Q: What does r2SCAN give for NdSm3Cu2O8 [P4mm]?
A: The volume is 13.2 Å³/atom.

Q: What does r2SCAN give for Ca2Rh3As4 [Fmmm]?
A: The volume is 19.4 Å³/atom.

Q: What does r2SCAN give for YPt2Si2 [Fmmm]?
A: The volume is 17.1 Å³/atom.

Q: What does r2SCAN give for Y4Co3 [R-3m]?
A: The volume is 21.8 Å³/atom.

Task: estimate the r2SCAN result for VCoNiZn [F-43m].
Answer: volume 11.7 Å³/atom

Q: What does r2SCAN give for K3HSe2O8 (tripotassium hydrogen diselenate) [C2/c]?
A: The volume is 15.4 Å³/atom.
In the lab, it shows a volume of 15.53 Å³/atom (diffraction).

Task: estimate the r2SCAN result for CsCuHgF6 [Imma].
Answer: volume 16.5 Å³/atom

Q: What does r2SCAN+rVV10 give for C10H8AgCuN5O8 [P-1]?
A: The volume is 10.1 Å³/atom.

Task: estimate the r2SCAN+U result for PuO2 (plutonium dioxide) [Fm-3m].
Answer: volume 13.2 Å³/atom
In experiments on it, the volume is 13.09 Å³/atom (diffraction).

Task: estimate the r2SCAN result for SrAu5Si2 [Immm].
Answer: volume 19.6 Å³/atom

Q: What does r2SCAN+rVV10 give for Sr3SiO [Imma]?
A: The volume is 25.3 Å³/atom.
Experiment gives Sr3SiO (Pnma) a volume of 25.54 Å³/atom (diffraction).

Task: estimate the r2SCAN result for YPd15Sn4 [P4/mmm].
Answer: volume 16.2 Å³/atom